Calculated properties

Within LDA+U, dreyerite (bismuth vanadate) (+1.5% uniaxial strain parallel to [001]) is found to have a calculated band gap of 2.77 eV. AlAs$_{2}$B (space group #160) (-3% uniaxial strain parallel to [1$\bar{1}$00]) was studied in CAM-B3LYP (remark: doubtful: the step to a band edge, which was taken from another method's bands, may not hold here), where its calculated band gap equals 3.76 eV. Within mBJ, Cd$_{2}$Mg$_{4}$OSTe$_{4}$ (space group #5) is found to have a calculated band gap of 1.94 eV. CuRu$_{2}$ (space group #187) was studied in r2SCAN meta-GGA, where its calculated band gap equals 0.00 eV. Cu2HgSiS4 (space group I-42m) (on the lattice of Cu2HgGeS4) was studied in HSE06 hybrid DFT, where its calculated band gap equals 1.52 eV. K2CaI2Br2 (space group Cm) was studied in GW (G0W0@r²SCAN), where its calculated band gap equals 5.96 eV. beta-gallium(II) sulfide was studied in HSE06+D3, where its calculated band gap equals 2.55 eV. Experiment gives it a band gap of 2.59 eV (beta polytype, hexagonal, 77 K). Within HSE06 hybrid DFT, Mg4ZnO5 (space group Immm) (at 2 GPa) is found to have a calculated band gap of 5.26 eV. MoTa (space group #65) was studied in HSE06 hybrid DFT, where its calculated band gap equals 0.00 eV. Within RS-DDH, BrFPb (space group #129) (using the PbFCl cell parameters) is found to have a calculated band gap of 3.89 eV. Nb$_{3}$Se$_{2}$ (space group #139) was studied in vdW-DF-cx, where its calculated band gap equals 0.00 eV. Ba$_{3}$O$_{2}$Te (space group #164) was studied in HSE06 hybrid DFT, where its calculated band gap equals 1.29 eV. AlNbO$_{6}$Pb$_{2}$ (space group #225) (under +2.4% shear between [001] and [110]) was studied in HSE06 hybrid DFT, where its calculated band gap equals 3.49 eV. CGaZr$_{2}$ MAX phase was studied in HISS, where its calculated band gap equals 0.00 eV. GaIn$_{4}$P$_{3}$Sb$_{2}$ (space group #160) ((11$\bar{2}$0) plane strained biaxially by +0.8%) was studied in r2SCAN meta-GGA, where its calculated band gap equals 0.00 eV. Te3SeO8 (space group C2) was studied in HSEsol, where its calculated band gap equals 4.21 eV. Within revM11, Mg2CdO3 (space group P-3m1) is found to have a calculated band gap of 9.44 eV. Within HISS, CuGe$_{2}$InO$_{6}$ (space group #146) (remark: doubtful) is found to have a calculated band gap of 1.73 eV. CaGa$_{2}$N$_{4}$Zn$_{2}$ (space group #8) was studied in GW (G0W0@r²SCAN), where its calculated band gap equals 2.14 eV. Within DFT (PBEsol), AgHgMg$_{2}$Zn$_{2}$ (space group #12) ((001) plane strained biaxially by +1.5%) is found to have a calculated band gap of 0.00 eV. Br$_{6}$GeK$_{2}$Pb (space group #146) was studied in HSE06 hybrid DFT, where its calculated band gap equals 2.88 eV. Within r²SCAN+D3(BJ), ordered Cd$_{0.2}$Zn$_{0.8}$O (space group #12) (using the MgZn$_{4}$O$_{5}$ cell parameters) is found to have a calculated band gap of 1.41 eV. Within HSE12, As$_{2}$Ga$_{2}$InSb (space group #8) is found to have a calculated band gap of 0.85 eV. SbSnV$_{6}$ (space group #200) was studied in r²SCAN+SOC, where its calculated band gap equals 0.00 eV. In3AlPSb3 (space group P3m1) (on the lattice of In3AlPAs3) was studied in DFT-LDA, where its calculated band gap equals 0.00 eV. Within HISS+SOC, C$_{2}$VW (space group #166) (using the WTiC$_{2}$ cell parameters) is found to have a calculated band gap of 0.00 eV. Within HSE12s, S$_{2}$Se$_{4}$Sn$_{3}$ (space group #164) ((0001) plane strained biaxially by +1.5%) is found to have a calculated band gap of 1.51 eV. Within vdW-DF3-opt1, LaPtAl3 (space group I4mm) is found to have a calculated band gap of 0.00 eV. Ga$_{3}$N$_{5}$Ti$_{2}$ (space group #44) was studied in r2SCAN meta-GGA, where its calculated band gap equals 0.00 eV. BeCd$_{3}$SeTe$_{3}$ (space group #25) was studied in evGW0@r²SCAN, where its calculated band gap equals 1.92 eV. Within r2SCAN meta-GGA, monoclinic gallium(III) sulfide (space group #9) ((001) plane strained biaxially by +2.4%) is found to have a calculated band gap of 2.29 eV. In experiments on unstrained Ga2S3 (Cc), the band gap is 3.2 eV. Within HSE06 hybrid DFT, CoV (space group #123) is found to have a calculated band gap of 0.00 eV.